Task: estimate the HSE result for the neutral O self-interstitial in MnSnSb₂O₈ (Cmmm) (24-atom supercell, elemental reference states) (remark: not the ground state; doubtful: it includes the strain energy of another functional's geometry).
Answer: ΔE_f 2.6 eV

Task: estimate the GGA-PBEsol result for Cd substituting for Lu in Lu2Sn2O7 (Fd-3m) (1 in 8).
Answer: ΔE_sub 8.0 eV

Task: estimate the r²SCAN result for a neutral interstitial C atom in WNi₂ (P6/mmm) (36-atom supercell) (remark: doubtful).
Answer: mean density of states in a window of roughly ±0.4 eV centred on E_F 0.658 states/eV per atom

Task: estimate the r²SCAN result for Ga substituting for Mn in a sheet of VMn3Te8 (1 in 9).
Answer: cell length a 7.620 angstrom, vertical distance between the top and bottom atoms 3.249 angstrom, mean distance between the dopant and its 6 nearest neighbours 2.817 angstrom and relative variation of the area per atom -0.089 %

Q: What does r²SCAN give for the (112̄0) surface plane of RhTeS₂ (R3̄m) (film 8.8 angstroms in thickness)?
A: The surface energy per unit area is 0.7 J/m2.

Task: estimate the HSE result for PtRhNiAl₃ (I4/mmm).
Answer: compression modulus 197 GPa

Q: What does r²SCAN give for the (010) surface of Sr3Al2Si2 (Immm) (7.1 Å film)?
A: The work function Φ is 3.4 eV.

Q: What does PET-OMat-S (machine-learned potential) give for the (112̄0) surface plane of KN₃ (R3̄m) (film 10.3 angstroms in thickness)?
A: The surface energy per unit area is 0.2 J/m2.

Q: What does r²SCAN+D3(BJ) give for NbWV2S8 (P3m1)?
A: The cell length a is 3.214 angstrom and the cell parameter along the c axis is 24.33 angstrom.

Task: estimate the HSE result for Sb on the S site in Pt₂SSe (P4̄m2) (1 out of 8).
Answer: calculated largest energy gap near the Fermi level 1.019 eV and calculated HOMO-LUMO energy gap ΔE_HL 0.000 eV

Q: What does LDA give for Cs₂MoO₂S₂ (C2/c) (remark: doubtful: it relaxed to a cell whose proportions differ from the given one's by over 8%)?
A: The enthalpy of formation is -1.9 eV/atom.

Task: estimate the LDA result for Au on the Cd site (site 1 of 5) in Cd₅ZnSe₆ (P1) (1 out of 10) (remark: doubtful: it includes the strain energy of another functional's geometry).
Answer: ΔE_sub 1.9 eV

Task: estimate the r²SCAN result for the (11-20) surface of In2Ga3AsSb4 (R3m) (4.4 Å film).
Answer: ionization potential 5.1 eV

Task: estimate the LDA result for a neutral vacancy on the Mo sublattice (site 2 of 4) in Mo₄SSe₅Te₂ (P1) (24-atom supercell, elemental reference states) (remark: doubtful: it includes the strain energy of another functional's geometry).
Answer: ΔE_f 4.0 eV

Q: What does PBEsol+DMFT give for Cu substituting for Mg in CaMgTi2O6 (R3) (1 in 4)?
A: The max. long-lived d moment (PM state) is 0.913 μB and the max. instantaneous d moment is 0.969 μB.

In experiments on Ni3S2 (R32), the volume is 13.60 Å³/atom (diffraction).
Q: What does r²SCAN give for Ni₃S₂ (R32)?
A: The volume is 13 A^3/atom.